Computed values

compound  symmetry  case  functional  remark  average volume per atom [Å^3/atom]  experimental value
rhombohedral PtAu  #166  -  r2SCAN  -  16.3  -
orthorhombic Li$_2$ScTa  #25  uniaxially strained by -0.75% along [100]  PET-MAD-S 1.6 (machine-learned potential)  -  18.8  -
zinc-blende GaBi  -  -  rSCAN  -  32.0  -
tetragonal TaVC$_2$  #123  -  optB88-vdW  -  10.3  -
orthorhombic EuSmCuS$_3$  #62  -  PBE+U  -  22.6  -
Nb3RuCN2  I4mm  at 6 GPa  SevenNet-0 (machine-learned potential)  -  11.8  -
cubic ordered V$_3$Sn$_{0.5}$Ge$_{0.5}$  #200  -  SevenNet-0 (machine-learned potential)  -  14.4  -
alpha-alane (AlH$_3$)  -  biaxially strained by -2.4% in the (0001) plane  PBE  doubtful  8.3  unstrained AlH3 (Pnnm): volume = 9.52 Å³/atom (293 K, diffraction)
trigonal AlB$_3$N$_2$As$_2$  #156  -  LDA  -  12.3  -
trigonal ordered MoS$_{1.5}$Se$_{0.5}$  #156  -  r²SCAN+rVV10  -  18.7  -
Mg5HgS6  P3m1  -  PBEsol  -  23.0  -
orthorhombic ordered Na$_{0.5}$Li$_{0.5}$TaO$_3$  #25  -  SevenNet-0 (machine-learned potential)  -  12.7  -
ZrTiCo2Sb2  P-4m2  -  PET-OMat-S+D3(BJ) (machine-learned potential)  -  17.4  -
Cs2BaZrS4  P-3m1  at 1 GPa  PBE  -  30.3  -
orthorhombic ordered Sn$_{0.5}$Si$_{0.25}$Ge$_{0.25}$O$_2$  #47  uniaxially strained by +0.5% along [100]  r2SCAN  -  10.5  -
monoclinic Ge$_2$SiN$_4$  #11  biaxially strained by -1.5% in the (001) plane  SevenNet-l3i5 (machine-learned potential)  -  11.7  -